According to PBEsol, a neutral zinc vacancy defect (site 2 of 7) in Zn₇S₅SeTe in R3m, rhombohedral (pure-element reservoirs, 42-atom supercell) has a formation energy of 2.39 eV.
At the HSE06 level, germanium incorporated on the aluminum sublattice in PdAl in P2₁3, cubic (site fraction 1/16) shows a density of states within about 0.4 eV of the Fermi level of 0.179 states/eV per atom.
According to r²SCAN, RbMgBi in P4/nmm, tetragonal has a volume of 35.9 Å³/atom.
According to r2SCAN+rVV10, a neutral Co vacancy in MnCo2Si in P4/mmm (32-atom cell, from the pure elements) has a formation energy of 1.92 eV.
At the PBEsol level, juangodoyite Na₂CuC₂O₆ in P2₁/c, monoclinic shows a lattice constant a of 5.679 Å, a lattice constant b of 8.072 Å and a lattice constant c of 6.169 Å. In experiments on it, a = 5.64, c = 6.18 Å (single crystal, single-crystal X-ray diffraction, on the paper's own axes).
According to HSE12, the (100) face of GeO₂ in Pnma, orthorhombic (9.7 Å thick film) has a theoretical smallest direct gap of 5.232 eV. Experimentally, bulk GeO2 (rutile, P42/mnm) has a band gap of 4.68 eV (10 K, optical absorption).
At the PBEsol level, germanium incorporated on the zinc sublattice in zinc-blende ZnSe in F-43m, cubic (site fraction 1/16) shows a theoretical widest gap near the Fermi level of 0.758 eV and a theoretical gap between filled and empty levels of 0.758 eV. When undoped ZnSe (cubic, F-43m) is measured, the band gap is 2.67 eV (300 K).
At the HSE06 level, Si substituting for Al in ZrNbAlC in P-3m1 (1 in 8) shows a density of states within about 0.4 eV of the Fermi level of 0.291 states/eV per atom.
At the PBEsol level, BeZn₃Se₃S in R3m, rhombohedral shows an electron effective mass of 0.16 m_e.
According to r²SCAN, chalcopyrite CuAlS2 in I-42d has a lattice constant a of 5.292 Å and a lattice constant c of 10.46 Å. Experiment gives it a = 5.323 Å.
According to HSE06, the (001) face of Ti₂ZnO in Cmcm, orthorhombic (8.2 Å thick film) has a density of states within about 0.2 eV of the Fermi level of 0.410 states/eV per atom.
At the LDA level, a neutral Ru-on-Hf antisite in HfRuRhIn in F-43m (32-atom cell) (remark: doubtful: the average over energy may be far from the value at the Fermi level itself, and can even change the other way) shows a density of states within about 0.4 eV of the Fermi level of 0.437 states/eV per atom.
At the LAK level, ordered Sn₀.₂₅Ge₀.₅Si₀.₂₅SeS in P2, monoclinic (remark: doubtful: it includes the strain energy of another functional's geometry) shows an energy of mixing from SnGe2SiSe8 and SnGe2SiS8 in the P2 structure of 6.288 meV/atom.
According to r²SCAN, the (110) face of Ta₅Mo₃ in P4/mmm, tetragonal (6.8 Å thick film) has a work function of 4.73 eV.
At the SevenNet-0 (machine-learned potential) level, B substituting for C (site 3 of 3) in Hf4NbC5 in R-3m (1 in 20) shows a substitution energy of 0.50 eV.
According to HSE12, ordered Ga₀.₂Al₀.₈P₀.₈As₀.₂ in Cm, monoclinic has a theoretical widest gap near the Fermi level of 2.404 eV and a theoretical gap between filled and empty levels of 2.404 eV.
According to r2SCAN+D3(BJ), the (110) face of AgCu₇ in P4/mmm, tetragonal (7.4 Å thick film) (remark: doubtful) has a density of states within about 0.2 eV of the Fermi level of 0.376 states/eV per atom.
At the HSE06 level, the (10-11) surface of BaBi2O6 in P-31m (3.7 Å film) shows a mean distance to the nearest neighbour of 2.098 Å, a distance between the film's outermost nuclei of 2.686 Å and a shortest distance between two atoms of 1.959 Å.
According to MACE-MPA-0 (machine-learned potential), a two-dimensional (2D) nanosheet of SbS₂ in C2/m, monoclinic (1 monolayer) (remark: doubtful: it includes the strain energy of another functional's geometry) has a formation energy of -0.12 eV/atom.
According to r2SCAN+rVV10, a neutral tin vacancy defect in Ni₈Sn₂Sb in Immm, orthorhombic (33-atom host supercell) has a density of states within about 0.4 eV of the Fermi level of 0.899 states/eV per atom.
According to DD-r2SCANH, a neutral selenium vacancy defect (site 1 of 7) in ordered Cd₀.₇₅Zn₀.₂₅S₀.₁₂₅Se₀.₈₇₅ in P3m1, trigonal (48-atom host supercell) has a theoretical widest gap near the Fermi level of 1.790 eV and a theoretical gap between filled and empty levels of 1.790 eV.
According to PBEsol, NiZn₂Al₆ in P-62m, hexagonal has a bulk modulus of 90 GPa.
According to r²SCAN, a neutral aluminum vacancy defect in Ti₄Al₃ in Cmmm, orthorhombic (supercell of 28 atoms, under aluminum-rich conditions) has a formation energy of 2.69 eV.
According to HSE06, the (100) surface of SrCa4S5 in C2/m (11.6 Å film) has an ionization potential of 5.05 eV.